* Li6NpO6 (R-3m): r2SCAN volume 11 Å³ per atom
* NdGdO3 (Cmc21): r2SCAN volume 15 Å³ per atom
* SbAs7 (R3m): r2SCAN+rVV10 volume 23 Å³ per atom
* Cs4Ti3F13 (I-4m2): r2SCAN+U volume 19 Å³ per atom
* KBiSe2 (C2/c): r2SCAN volume 34 Å³ per atom [experimental value: KBiSe2 (R-3m): volume 30.22 Å³/atom (298 K, diffraction)]
* CaBeSiO4 (P21/c): r2SCAN volume 11 Å³ per atom
* YRhIr (Imma): r2SCAN volume 18 Å³ per atom
* NiMn2O4 (Imma): r2SCAN volume 10 Å³ per atom [experimental value: NiMn2O4 (Fd-3m): volume 10.77 Å³/atom (diffraction)]
* Pb2TiTcO6 (C2/m): r2SCAN volume 12 Å³ per atom
* NbMo2N2 (P63/mmc), no spin: r2SCAN volume 12 Å³ per atom
* MnInAs (P4/nmm): PBE volume 23 Å³ per atom
* CoIBr (I212121): r2SCAN+U volume 35 Å³ per atom
* YZrTaO6 (Pc), no spin: r2SCAN volume 12 Å³ per atom
* tantalum dioxybromide (TaO2Br) (Cmcm): r2SCAN volume 18 Å³ per atom
* RbCa2Ta3O10 (P4/mmm): PBE volume 15 Å³ per atom [experimental value: volume 13.99 Å³/atom (diffraction)]
* ScB2N3 (Cmc21): r2SCAN volume 9 Å³ per atom